* orthorhombic ordered Hf$_{0.25}$Zr$_{0.25}$Ti$_{0.5}$S$_{2}$ (space group No. 25): MACE-MPA-0+D3(BJ) (machine-learned potential) enthalpy of formation -1.40 eV atom⁻¹
* rhombohedral ordered GaP$_{0.6}$As$_{0.4}$ (space group No. 160), -2.25% (0001) biaxial strain: GFN1-xTB (tight binding) strain energy 10.73 meV/atom, average in-plane stress (σ$_{xx}$ + σ$_{yy}$)/2 (tensile > 0) -3.452 GPa
* B1 lithium chloride: LDA computed band-gap energy 6.49 eV; vs observed: band gap = 9.4 eV
* orthorhombic Cu$_{3}$Ni (space group No. 65), -2.4% (100) biaxial strain: GGA-PBE computed band-gap energy 0.00 eV; vs observed: unstrained Cu0.75Ni0.25 (alloy, Fm-3m): band gap = 0 eV (metallic, no gap)
* orthorhombic ordered W$_{0.5}$Mo$_{0.5}$N (space group No. 25): r²SCAN mean density of states in a window of roughly ±0.2 eV centred on E$_{F}$ 0.519 states/eV per atom, Fermi-surface average of v$_{F}$ 5.561 10⁵ m/s
* Ba2SnTiO6 (space group P4mm), started as Pm: LDA computed band-gap energy 2.42 eV
* monoclinic AlSc$_{3}$O$_{6}$ (space group No. 8), lattice parameters set to Ga$_{3}$AlO$_{6}$ values: GGA-PBE computed band-gap energy 4.29 eV
* BiSbSe$_{2}$Te, isolated sheet, biaxial in-plane strain ε = +1.5%: PET-OMat-S+D3(BJ) (machine-learned potential) lowest optical phonon frequency at Γ (imaginary shown as negative) 47.26 1/cm